DFT results

Within SCAN, AlP (I4mm) is found to have a volume of 17 Å^3/atom.
Within GFN1-xTB (tight binding), GeSi5 (P3m1) is found to have a volume of 22 Å^3/atom.
Within MACE-MPA-0 (machine-learned potential), TaMoCN (Pmn2_1) is found to have a volume of 11 Å^3/atom.
ordered Mg0.4Cd0.6Te (R-3m) was studied in optB88-vdW, where its volume equals 28 Å^3/atom.
Within DFT (PBEsol), Ca2HgZnS4 (R3m) is found to have a volume of 26 Å^3/atom.
Within vdW-DF3-opt2, Y2PtPd (Fm-3m) is found to have a volume of 21 Å^3/atom.
Within optPBE-vdW, MgScZr (P3m1) is found to have a volume of 24 Å^3/atom.
Within r2SCAN meta-GGA, MgAgS2O6 (C2/m) is found to have a volume of 13 Å^3/atom.
AlBP2 (P3m1) (+1.5% uniaxial strain parallel to [1-100]) was studied in DFT (PBEsol), where its volume equals 16 Å^3/atom.
bcc In was studied in HSE06 hybrid DFT, where its volume equals 27 Å^3/atom. When In (I4/mmm) is measured, the volume is 26.14 Å³/atom (diffraction).
tilasite (CaMgAsO4F) (under an applied pressure of 4 GPa) was studied in rMS-RPBEl, where its volume equals 12 Å^3/atom. When CaMgAsO4F (C2/c) at ambient pressure is measured, the volume is 12.11 Å³/atom (diffraction).
BeZn2SeS2 (P3m1) was studied in PET-OMat-S (machine-learned potential), where its volume equals 19 Å^3/atom.
Within WC, Fe3Al2Ge (P-3m1) is found to have a volume of 12 Å^3/atom.
Within SOGGA, Zr4AgAl3 (Pmmm) is found to have a volume of 19 Å^3/atom.
Within HSE06 hybrid DFT, ordered Mg0.5Zn0.5O (I-42d) is found to have a volume of 12 Å^3/atom.
Within LAK, ordered Ga0.5Al0.5As0.5Sb0.5 (Pmm2) (-0.5% biaxial strain parallel to (001)) is found to have a volume of 27 Å^3/atom.